AuCo3Sn4 (space group C2/m) was studied in PET-OMat-S (machine-learned potential), where its G_VRH equals 36.02 GPa, its VRH-averaged elastic modulus E equals 97.14 GPa, its ν (Hill average) equals 0.348, its speed of sound (longitudinal, polycrystalline) equals 4.035 km/s, its transverse sound velocity vt of the polycrystalline aggregate equals 1.947 km/s and its Debye temperature ΘD from the average sound velocity equals 246.2 K.
Within rev-vdW-DF2, Mo2SSe2Te (space group P3m1) (+1% equibiaxial strain in (0001)) is found to have a CBM effective mass of 0.66 m_e.
In the lab, LaCo5 (P6/mmm) shows a volume of 14.96 Å³/atom (diffraction). Within DFT-PBE, CaCu5-type LaCo5 (space group P6/mmm) is found to have an average volume per atom of 14.5 A^3/atom.
Within PET-OMat-S (machine-learned potential), ordered Cd0.5Zn0.5S (space group Pm) (+0.75% equibiaxial strain in (001)) is found to have an average volume per atom of 23.3 A^3/atom.
Measurements on SnO (P4/nmm) find a = 3.796 Å (litharge type (B10)) and a density of 6.45 g/cm³ (tetragonal, 298 K). alpha-stannous oxide (space group P4/nmm) was studied in PBE+D3(BJ), where its lattice parameter a equals 3.838 Å, its unit-cell parameter c equals 4.748 Å, its ρ_calc equals 6.397 g/cm³, its mean nearest-neighbor separation equals 2.243 Å, its minimum first-shell distance around O equals 2.243 Å and its longest O–neighbour distance in the first coordination sphere equals 2.243 Å.
Within DFT-PBE, FeGa2Pt (space group P4/mmm) is found to have a mean Fermi velocity ⟨vF⟩ of 4.984 10⁵ m/s.
Within PET-OMAD-S (machine-learned potential), Cd3MgS2Te2 (space group P3m1) is found to have a formation energy from the elements of -0.65 eV per atom.
Within DFT-PBEsol, ferroelectric LiTaO3 (space group R3c) (+1.2% biaxial strain in the (11-20) plane) is found to have a relative change in the (11-20) interplanar spacing of -0.700 %.
Within MACE-MPA-0 (machine-learned potential), SnSi6C4Ge3 (space group R3m) is found to have an average volume per atom of 14.7 A^3/atom.
BaBi2CaGa2 (space group P2/m) (+1.2% strain applied along the [100] axis) was studied in PET-MAD-S 1.6 (machine-learned potential), where its ΔE vs. the undeformed cell equals 0.573 meV/atom and its σ (uniaxial, tension positive) equals 0.486 GPa.
Ba2MoO6Ti (space group P4/mmm) was studied in r2SCAN+rVV10, where its density of states N(E) averaged over approximately EF ± 0.2 eV equals 0.253 states/eV per atom.
N5Sc3Y2 (space group R-3m) was studied in DFT-PBEsol, where its average volume per atom equals 12.4 A^3/atom.
Experiment gives Cu2Te (phase not stated) a formation enthalpy of -10 kcal/mol (298 K). Within DFT-r2SCAN, cuprous telluride (space group Cmcm) is found to have a formation energy from the elements of 0.09 eV per atom.
Within DFT-PBEsol, palladium monosilicide (space group P213) is found to have a density of states N(E) averaged over approximately EF ± 0.2 eV of 0.323 states/eV per atom.
B2FeNi (space group Amm2) (-1% strain applied along the [010] axis) was studied in DFT-r2SCAN, where its magnetic moment equals 0.35 Bohr magnetons per atom.
Measurements on SrHfO3 (Pnma) find a band gap of 6.1 eV (film, spectroscopic ellipsometry). orthorhombic perovskite strontium hafnate (space group Pnma) (+3.6% equibiaxial strain in (001)) was studied in DFT-PBEsol, where its computed lowest direct bandgap equals 3.900 eV.
TiSi3C4 (space group R3m) was studied in GFN1-xTB (tight binding), where its CBM effective mass equals 2.20 m_e.
Experimentally, Cl6Rb2W (Fm-3m) has a formation enthalpy of -1429 kJ/mol, or -1.646 eV/atom (single crystal, 298 K). Within DFT-PBE, Cl6Rb2W (space group Fm-3m) is found to have a formation energy from the elements of -1.36 eV per atom.
As measured, TaN (P-6m2) has a volume of 10.78 Å³/atom (diffraction). θ-tantalum mononitride was studied in revTPSS, where its average volume per atom equals 10.8 A^3/atom.
MoTi (space group Pm-3m) was studied in WC, where its DOS at EF equals 1.896 states/eV per atom and its mean Fermi velocity ⟨vF⟩ equals 4.123 10⁵ m/s.
Al4IrNiPt2 (space group Pmm2) was studied in DFT-PBEsol, where its formation energy from the elements equals -0.86 eV per atom.
AsIn3P2 (space group Cc) (+1% strain applied along the [001] axis) was studied in DFT-PBEsol, where its longest In–neighbour distance in the first coordination sphere equals 2.629 Å and its average strain perpendicular to the loading direction equals -0.280 %.
Within DFT-PBEsol, OS3Tl2Y2 (space group Pm) (-2% equibiaxial strain in (001)) is found to have a computed energy band gap of 1.18 eV.
cubic Sn3Y was studied in DFT-PBEsol (remark: without LO-TO splitting), where its maximum zone-center phonon frequency (no LO-TO splitting) equals 151 cm^-1.
Ag5Ba2LaS6 (space group C2/m) (+2.4% equibiaxial strain in (001)) was studied in DFT-PBEsol, where its hole effective mass (harmonic mean over directions) equals 0.739 m_e, its ΔE vs. the undeformed cell equals 7.853 meV/atom and its average in-plane stress (tensile positive) equals 2.248 GPa.
yttrium oxytelluride (space group I4/mmm) was studied in DFT-PBEsol (remark: without LO-TO splitting), where its maximum zone-center phonon frequency (no LO-TO splitting) equals 518 cm^-1.
As measured, GaP (F-43m) has a bulk modulus of 88 GPa (293 K). NaCl-type gallium(III) phosphide was studied in SevenNet-l3i5 (machine-learned potential), where its B0 equals 82 GPa.
Within DFT-PBEsol, a 2D slab of C2NbSb is found to have a mean 2D Young's modulus of 132.4 N/m.
cubic perovskite lead metastannate (space group Pm-3m) was studied in DFT-PBEsol (remark: doubtful), where its hole effective mass (harmonic mean over directions) equals 1.422 m_e.
A 2D slab of ReSe4Zr was studied in MS2, where its density of states N(E) averaged over approximately EF ± 0.2 eV equals 0.320 states/eV per atom.
Within DFT-PBE, ordered CdS0.5Se0.5 (space group R3m) is found to have an average volume per atom of 27.7 A^3/atom.
When RbI (Fm-3m) is measured, the volume is 49.47 Å³/atom (diffraction). Within DFT (LDA), NaCl-type rubidium iodide is found to have an average volume per atom of 44.8 A^3/atom.